Computed values

When Li₃WO₃N (I4̄3m, cubic) is calculated with hybrid DFT (HSE06), the calculated direct band gap is 3.14 eV and the calculated band gap with SOC is 3.03 eV.
When As₂O₅ (P2₁2₁2₁, orthorhombic) is calculated with DFT (r2SCAN), the calculated direct band gap is 2.51 eV.
When KYAs₂O₇ (C2, monoclinic) is calculated with hybrid DFT (HSE06), the calculated direct band gap is 5.93 eV.
When Cs₃PO₄ (Imm2, orthorhombic) is calculated with DFT-PBEsol, the calculated direct band gap is 3.67 eV.
We ran PBE0 on In₂AsP₃O₁₂ (P6₃, hexagonal) and found that its calculated direct band gap is 6.27 eV and its D_calc is 4.02 g cm⁻³.
When Ga₃AsS₃ (Amm2, orthorhombic) is calculated with hybrid DFT (HSE06), the calculated direct band gap is 2.22 eV.
We ran hybrid DFT (HSE06) on LiLaO₂ (P2₁/c, monoclinic) and found that its calculated direct band gap is 5.47 eV.
When Li₂Al₂SiS₆ (C2, monoclinic) is calculated with r²SCANh, the calculated direct band gap is 4.66 eV and the D_calc is 2.14 g cm⁻³.
We ran hybrid DFT (HSE06) on PbGeF₆ (R3̄, rhombohedral) and found that its calculated direct band gap is 7.53 eV.
When SrLaInTe3 (Imm2) is calculated with hybrid DFT (HSE06), the calculated direct band gap is 1.32 eV and the D_calc is 5.40 g cm⁻³.
When SrLu₂Po₄ (P2/m, monoclinic) is calculated with hybrid DFT (HSE06), the calculated direct band gap is 1.07 eV.
When ZnGa₂SiN₄ (I4̄2m, tetragonal) is calculated with hybrid DFT (HSE06), the calculated direct band gap is 3.94 eV, the D_calc is 5.56 g cm⁻³ and the ΔE vs. competing phases is 13 meV/atom.
We ran r²SCAN+rVV10 on BaHgS₂ (Pmc2₁, orthorhombic) and found that its calculated direct band gap is 1.52 eV.
When PbO (Pbcm, orthorhombic) is calculated with hybrid DFT (HSE06), the calculated direct band gap is 3.62 eV, the calculated band gap with SOC is 3.09 eV, the D_calc is 8.52 g cm⁻³ and the ΔE vs. competing phases is 19 meV/atom. As measured, it has a band gap of 2.7 eV (at an unstated temperature) and a density of 9.64 g/cm³ (massicot (orthorhombic)). As measured, PbO (P4/nmm) has a smallest direct gap of 2.84 eV (300 K, optical absorption).
We ran hybrid DFT (HSE06) on TaNbNF₇ (P2₁, monoclinic) and found that its calculated direct band gap is 2.88 eV.
We ran hybrid DFT (HSE06) on TlSbO3 (R-3) and found that its calculated direct band gap is 3.39 eV.